Simulation summary

PBEsol predicts that InCoMnNb (F-43m) has a mean atomic volume of 14.1 Å³/atom.
GW (G0W0@PBE) predicts that cubic TiBaO3 (Pm-3m) has a calculated electronic band gap of 2.96 eV. In experiments on it, the band gap is 3.41 eV (thermal gap from high-temperature equilibrium conductivity (above 600 C), conductivity minimum vs PO2).
PBEsol gives MgNaBO3 (C2/c) a unit cell dimension a of 5.005 Å, a b of 8.817 Å, a unit-cell edge length c of 5.510 Å, a mass density of 2.947 g/cm³, an avg. NN distance r_NN of 1.685 Å and a ∠(a, c) of the conventional cell of 100.4 °. Experiment gives it a = 5.013, b = 8.801, c = 5.528 Å (295 K, powder X-ray diffraction, on the paper's own axes).
r²SCAN gives a nanosheet of PbS an ionization potential of 4.53 eV.
MACE-MPA-0 (machine-learned potential) predicts that Hf3ZrC2N2 (Pm) (+0.5% uniaxial strain along [001]) has an energy relative to the unstrained structure of 0.412 meV/atom and a stress along the uniaxial loading direction (positive for tension) of 2.175 GPa.
PBE predicts that InScN2 (R-3m) (-0.75% [0001] uniaxial strain) has a unit cell dimension a of 3.288 Å, a unit-cell edge length c of 15.63 Å, a mass density of 6.393 g/cm³, an avg. NN distance r_NN of 2.282 Å, a minimum distance from Sc to its nearest neighbors of 2.262 Å and a longest center-to-vertex distance in the Sc coordination polyhedron of 2.262 Å.
PET-OMAD-S (machine-learned potential) predicts that Pb4CdSe5 (I-4m2) (remark: without LO-TO splitting) has a highest phonon wavenumber at q = 0 (without LO–TO splitting) of 166 cm-1.
r²SCAN gives GeSn5N8 (F-43m) (uniaxial [001] strain of +3%, laterally clamped) (remark: doubtful) a hole eff. mass (directional harmonic avg.) of 0.774 mₑ.
MACE-MPA-0+D3(BJ) (machine-learned potential) gives GeSi3O8 (P321) (P321 order with 50% unlike pairs) a mean atomic volume of 16.2 Å³/atom.
PBE0@PBE gives 2H-WTe2 ((0001) plane strained biaxially by -1.5%) a calculated direct gap E_g,dir of 2.350 eV.
SevenNet-0 (machine-learned potential) gives Cu3AgNb2 (P3m1) (remark: without LO-TO splitting) a highest phonon wavenumber at q = 0 (without LO–TO splitting) of 222 cm-1.
PBE predicts that Hg2PBr (R3m) has a mean atomic volume of 31.7 Å³/atom.
GW (G0W0@PBE) predicts that InAlPSb (Pmm2) (+2.25% uniaxial strain along [100]) has a calculated electronic band gap of 0.82 eV.
PBE gives ZrHfC2 (R-3m) (uniaxial [1-100] strain of -3.6%, laterally clamped) an average DOS within approximately ±0.2 eV of the Fermi level of 0.144 states/eV per atom, an energy relative to the unstrained structure of 25.43 meV/atom and a stress along the uniaxial loading direction (positive for tension) of -18.02 GPa.
Tersoff (force field) gives SiGe3 (P3m1) ((0001) plane strained biaxially by -1.5%) an energy relative to the unstrained structure of 6.104 meV/atom and a ⟨σ_∥⟩ (tension positive) of -3.035 GPa.
PBE gives AlIn5P6 (P-4m2) a unit cell dimension a of 4.156 Å, a unit-cell edge length c of 17.65 Å, a mass density of 4.287 g/cm³, an avg. NN distance r_NN of 2.534 Å, a minimum distance from In to its nearest neighbors of 2.568 Å and a longest center-to-vertex distance in the In coordination polyhedron of 2.578 Å.